DFT results

Within PBE+U, Ca$_3$FeO$_4$F (space group #140) is found to have a volume of 13.0 Å^3/atom.

Within DFT (LDA), bcc Fe is found to have a C$_{12}$ of 199.6 GPa, a C$_{44}$ of 152.7 GPa, a largest single-site spin moment (m$_{max}$) of 1.919 μB, a VRH Poisson's ratio of 0.298, a longitudinal sound speed in the polycrystalline material of 6.795 km/s and a transverse elastic wave velocity in the polycrystal of 3.645 km/s. In experiments on it, the C12 is 141 GPa (α, bcc, single crystal, 298 K), the C44 is 118 GPa (single crystal, 300 K), the ordered moment is 2.2 μB (for Fe, neutron scattering), the Poisson's ratio is 0.293 (bcc), the longitudinal speed of sound is 5.85 km/s (plate (bulk) velocity) and the transverse speed of sound is 3200 m/s.

Within DFT-PBEsol, MnVO2S2 (space group Pm) (at 8 GPa) is found to have a magnetization M of 0.37 μB per atom.

Ge$_2$V$_2$O$_5$ (space group #164) was studied in DFT (LDA) (remark: doubtful: it includes the strain energy of another functional's geometry), where its formation enthalpy equals -1.81 eV/atom.

Within GFN1-xTB (tight binding), luzonite AlGa$_3$As$_4$ (space group #215) is found to have a volume of 23.4 Å^3/atom.

ZrCrN$_2$ (space group #164) was studied in MS2 (remark: not the ground state), where its mean density of states in a window of roughly ±0.2 eV centred on E$_F$ equals 0.226 states/eV per atom, its ⟨v$_F$⟩ equals 5.343 10⁵ m/s, its electron spin polarization in an energy window around E$_F$ equals 19.06 % and its largest single-site spin moment (m$_{max}$) equals 2.439 μB.

Within rVV10, CrNbS$_4$ (space group #187) (+0.5% (0001) biaxial strain) (remark: doubtful) is found to have a mean density of states in a window of roughly ±0.2 eV centred on E$_F$ of 0.515 states/eV per atom, an E$_{strain}$ of 0.385 meV per atom and an average in-plane normal stress (+ tensile, − compressive) of 0.914 GPa.

BiAlS$_3$ (space group #161) (external pressure of 0.5 GPa) was studied in DFT (LDA), where its volume equals 20.3 Å^3/atom.

chalcopyrite-type ZnGeP$_2$ ([001] axis strained by +1.5%, remaining dimensions unchanged) was studied in DFT-PBEsol, where its hole effective mass (harmonic mean over directions) equals 0.184 m_0, its E$_{strain}$ equals 1.687 meV per atom and its uniaxial stress (tension positive) equals 1.915 GPa. Experimentally, unstrained ZnGeP2 (I-42d) has a hole mass of 0.5 m_e (260 to 430 K, transport).

GaAlAs$_2$ (space group #156) (P3m1 chemical order, 17% hetero-pairs) was studied in HSEsol, where its calculated band gap E$_g$ equals 1.59 eV.

TiTaCN (space group #123) was studied in DFT-PBEsol, where its formation enthalpy equals -1.26 eV/atom.

Na$_2$H$_2$SbCl (space group #6) was studied in GLLB-SC (remark: doubtful), where its hole effective mass (harmonic mean over directions) equals 0.768 m_0.

LiLaMgAs$_2$ (space group #47) (external pressure of 5 GPa) was studied in DFT-PBEsol, where its volume equals 19.4 Å^3/atom.

Within WC, NaLaTi$_2$O$_6$ (space group #123) (remark: doubtful) is found to have an effective mass of electrons of 0.62 m_0.

HfWO5 (space group I4mm) was studied in DFT-PBE (remark: doubtful), where its effective mass of electrons equals 0.46 m_0.

Within DFT (LDA), Sn$_2$GeSi (space group #25) is found to have a mean density of states in a window of roughly ±0.2 eV centred on E$_F$ of 0.059 states/eV per atom, a Voigt–Reuss–Hill shear modulus of 34.02 GPa, a Hill Young's modulus E$_H$ of 85.88 GPa, a VRH Poisson's ratio of 0.262, an empirical-model Hv of 5.137 GPa and a longitudinal sound speed in the polycrystalline material of 4.490 km/s.

Within DFT-PBEsol, Ti$_4$C$_3$N (space group #221) (+1.6% (001) biaxial strain) is found to have a density of 5.022 g cm⁻³, a nearest-neighbor distance averaged over all atoms of 2.121 Å, a shortest N–neighbor distance in the first coordination shell of 2.121 Å, a longest N–X distance (X = first-shell neighbor) of 2.170 Å and an out-of-plane strain ε$_⊥$ for the (001) orientation of -0.677 %.

MgZrTa$_2$O$_8$ (space group #8) (+1% (001) biaxial strain) was studied in DFT-PBE, where its longest Mg–X distance (X = first-shell neighbor) equals 2.247 Å and its out-of-plane strain ε$_⊥$ for the (001) orientation equals -0.531 %.

Within PBE+D3(BJ), HfSnS3Se (space group P3m1) is found to have a volume of 22.7 Å^3/atom.

Within PBE+D4, Al$_6$P$_4$AsSb (space group #8) (remark: doubtful: it includes the strain energy of another functional's geometry) is found to have a formation enthalpy of -0.42 eV/atom.

Within DFT-r2SCAN, NbP (space group I41md) (-3% uniaxial strain along [110]) is found to have an E$_{strain}$ of 17.92 meV per atom and a uniaxial stress (tension positive) of -11.88 GPa.

Within DFT-PBEsol, HfZrWMo$_3$ (space group #160) (-3% (0001) biaxial strain) is found to have an out-of-plane strain ε$_⊥$ for the (0001) orientation of 2.994 %.

Within HSE06@PBE, BaPbZr$_2$O$_6$ (space group #38) (-2.4% (001) biaxial strain) is found to have a calculated band gap E$_g$ of 5.08 eV.

Within DFT-r2SCAN, La$_3$Pd$_3$As$_4$ (space group #220) is found to have a calculated band gap E$_g$ of 0.00 eV.

PbSe (space group #194) was studied in DFT (LDA), where its volume equals 27.8 Å^3/atom. Experimentally, PbSe (Fm-3m) has a volume of 28.45 Å³/atom (120 K, diffraction).

Within HSE06@PBE, In4S5Se (space group C2) (at 4 GPa) is found to have a calculated minimum direct energy gap of 1.306 eV.

Within PBE+U, NaLuNi$_6$O$_8$ (space group #1) is found to have a magnetization M of 0.41 μB per atom.

Sn$_6$O (space group #162) (external pressure of 4 GPa) was studied in DFT-PBEsol, where its (V − V$_0$)/V$_0$ equals -5.615 %.

Bh CoPt (space group #187) was studied in DFT-PBEsol, where its volume equals 13.1 Å^3/atom. When CoPt (P4/mmm) is measured, the volume is 13.34 Å³/atom (diffraction).

Ba2H3NSe6 (space group P-62m) was studied in MACE-MPA-0 (machine-learned potential), where its lowest zone-centre optic mode frequency (negative when imaginary) equals -130.4 cm⁻¹.

Within DFT-PBEsol, AgCu$_2$Al (space group #166) is found to have a mean density of states in a window of roughly ±0.2 eV centred on E$_F$ of 0.281 states/eV per atom.

TlAlH4 (space group I4/mcm) (+4.5% biaxial strain in the (001) plane) was studied in GLLB-SC, where its effective mass of electrons equals 0.33 m_0.